Computed values

Crystal, Symmetry, System, Method, Remark, Result, experimental value
NbP2, C2/m, -3% biaxial strain in the (010) plane, HISS, -, cell volume per atom 15.0 A^3/atom, -
Sn₂Ag₂YCa, #164, -, HSE06 hybrid DFT, -, enthalpy of formation -0.58 eV atom⁻¹, -
In₂AgNi₂Pd₃, #160, -, optPBE-vdW, doubtful: it includes the strain energy of another functional's geometry, enthalpy of formation -0.16 eV atom⁻¹, -
AgPdZrMg, #216, -, PET-OMat-S (machine-learned potential), -, bulk modulus 101 GPa, -
Bi₂FeTa₆, #189, on the lattice of Zr6FeBi2, HSE06 hybrid DFT, -, DOS within ~0.2 eV of E_F 0.772 states/eV per atom, -
Hf2Ni2AlAs, I-42d, -1% uniaxial strain along [001], DD-r2SCANH, -, calculated smallest direct gap 0.851 eV, -
MnB2, P6/mmm, +2.4% uniaxial strain along [0001], r2SCAN meta-GGA, -, DOS within ~0.4 eV of E_F 0.152 states/eV per atom; largest on-site spin moment 3.088 μB; m_L (most magnetic element) 0.004 μB; strain energy E_s 4.037 meV/atom; uniaxial normal stress (compression negative) 6.602 GPa, "unstrained MnB2 (P6/mmm): ordered moment = 2.6 μB (powder, for Mn, neutron diffraction)"
MoKCsOF₅, #44, -, r2SCAN meta-GGA, -, largest on-site spin moment 0.896 μB, -
CdFeC2O6, R-3, spins ferromagnetic, HSE06 hybrid DFT, -, largest on-site spin moment 3.711 μB, -
ZrLuSbO₆, #149, on the lattice of LaZrSbO6, DFT (PBEsol), -, Hill shear modulus 55.88 GPa; modulus of elasticity (Hill average) 140.0 GPa; elastic stiffness c11 210.7 GPa; elastic stiffness c12 83.00 GPa; elastic stiffness c13 45.73 GPa, -
Pt₂VSSe₅, #156, -, r2SCAN+rVV10, without LO-TO splitting, highest Γ-point phonon frequency 320 cm⁻¹, -
PdRuHf₂P₂, #122, -, PET-MAD-S 1.6 (machine-learned potential), -, lowest optical-branch frequency at the BZ center (negative for an imaginary mode) 81.60 cm⁻¹, -